The (110) surface of zinc blende InP (18.7 Å thick film) was studied in DFT (PBEsol), where its EA equals 4.26 eV. Experiment gives the (110) surface of InP (F-43m) an electron affinity of 4.51 eV ((110) face, photoemission ionisation energy less the band gap).
Within HISS, a sheet of Ge2ZrF8 in C2/m (3 layers) is found to have an EA of 1.84 eV.
Within HISS+SOC, the (001) surface of monoclinic CuBaBSe₃ in C2/m (7.1 Å thick film) is found to have an EA of 2.79 eV.
The (11-20) surface of hexagonal Ag₂Ba₂AsSb in P-6m2 (7.0 Å thick film) was studied in r2SCAN meta-GGA, where its EA equals 3.44 eV.
Within DFT-LDA, a (010) film of ScAlO3 (about 8 Å thick (on the ordered crystal's own axes), with In for the outermost Sc) is found to have an EA of 4.47 eV.
A sheet of monoclinic SnTiS₃Se in Pm (1 layer thick) was studied in r2SCAN+D3(BJ) (remark: doubtful), where its EA equals 5.56 eV.
The (001) surface of orthorhombic AgCsCl₂ (11.1 Å thick film) was studied in DFT (PBEsol), where its EA equals 2.76 eV.
Within DFT (PBEsol), the (010) surface of orthorhombic MgTe in Pmmn (14.0 Å thick film) is found to have an EA of 3.41 eV.
Within rev-vdW-DF2, a sheet of monoclinic ZrS₃ in P2₁/m (layer count 2) is found to have an EA of 5.06 eV.
The (11-20) surface of CaZrP2 in R3m (5.7 Å film) was studied in r2SCAN meta-GGA, where its EA equals 3.83 eV.
A (100) film of CaRbCsCl₄ (thickness of about 8 Å, with substitution of the outermost Ca by Sr) was studied in r2SCAN meta-GGA, where its EA equals 1.01 eV.
The (11-20) surface of hexagonal InKO₂ in P6₃/mmc (5.0 Å thick film) was studied in r2SCAN+D4, where its EA equals 2.28 eV.